Hf2ZrNbO8 (#115) by PBEsol => cell volume per atom 11 Å3/atom
lithium iron arsenide (#129), spins alternating (100) planes by PBE => cell volume per atom 15 Å3/atom; vs lab value: LiFeAs (P4/nmm): volume 14.94 Å³/atom (100 K, diffraction)
YTlNi6O8 (Pm-3) by PBE+U => formation energy from the elements -1.2 eV per atom
KFeSe2 (#15) by r²SCAN+rVV10 => net spin moment 0.0 μB per atom
NaNbSeS (#187), -1.5% uniaxial strain along [0001] by optB88-vdW => theoretical smallest valence-to-conduction band gap at the same k-point 0.828 eV
manganese telluride (#194), +1.5% biaxial strain in the (11-20) plane by r²SCAN => maximum site-projected spin moment 4.059 Bohr magnetons; vs lab value: unstrained MnTe (P63/mmc): ordered moment 4.35 μB (single crystal, for Mn, single-crystal neutron diffraction at 90 K)
NaTlGeF6 (F-43m) by HSE06@PBE => theoretical smallest valence-to-conduction band gap at the same k-point 6.513 eV
BaAl2ZrO6 (#155) by HSE06 => theoretical smallest valence-to-conduction band gap at the same k-point 4.628 eV
orthorhombic barium titanate by PBE+U => theoretical smallest valence-to-conduction band gap at the same k-point 2.751 eV; vs lab value: BaTiO3 (P4mm): smallest direct gap 3.05 eV (298 K, optical absorption)
Sc6BiSb (#187) by rSCAN (remark: doubtful: it includes the strain energy of another functional's geometry) => formation energy from the elements -0.5 eV per atom
ordered Ti0.5Zr0.5N (#123) by PBE => cell volume per atom 11 Å3/atom
FePtPdNi (#47), -2.4% biaxial strain in the (010) plane by EAM (force field) => cell volume per atom 13 Å3/atom
B4P2AsSb (#160) by GFN1-xTB (tight binding) => cell volume per atom 13 Å3/atom
W3TaSe6Te2 (#25) by PBE (remark: doubtful: it includes the strain energy of another functional's geometry) => formation energy from the elements -0.4 eV per atom
WMoSe4 (P-6m2) by PET-OMat-S+D3(BJ) (machine-learned potential) => formation energy from the elements -0.6 eV per atom
RuNiCuAl (P4mm), -2% uniaxial strain along [001] by SevenNet-0 (machine-learned potential) (remark: doubtful: it relaxed to a cell whose proportions differ from the given one's by over 8%) => cell volume per atom 13 Å3/atom